We ran r²SCAN+rVV10 on orthorhombic LiMgN and found that its formation energy is -0.81 eV/atom.
When SbO2F (space group P2_1/c) is calculated with HSE06, the computed band gap is 3.30 eV.
We ran r²SCAN+rVV10 on KAlTe2 (space group P21/c) and found that its mean atomic volume is 33.5 Å3/atom.
In experiments on NiTe2 (P-3m1), the volume is 22.94 Å³/atom (diffraction). When 1T-NiTe2 (space group P-3m1) is calculated with r²SCAN+rVV10, the mean atomic volume is 22.6 Å3/atom.
We ran HSE06 on elpasolite K2LiAlH6 and found that its computed lowest direct bandgap is 4.03 eV.
We ran G0W0@r²SCAN on KPF6 (space group R-3) (start: r²SCAN) and found that its minimum direct G0W0 band gap (r2SCAN starting point) is 13.33 eV and its minimum direct gap minus fundamental gap from G0W0 on top of r2SCAN is 0.00 eV.
We ran r²SCAN on Na2BeO2 (space group Ibam) and found that its calculated density is 2.85 g/cc, its E_hull (compound itself excluded from the hull) is -13 meV per atom and its cohesive energy is 4.40 eV/atom.
We ran r²SCAN with independent particles and HSE06's gap, at long wavelengths on SrEu2Cl6 (space group P-3m1) (gap: HSE06, wavelength: 589, thickness: 500) and found that its static refractive index in the independent-particle approximation is 1.71 and its long-wavelength birefringence in the independent-particle approximation is 0.001.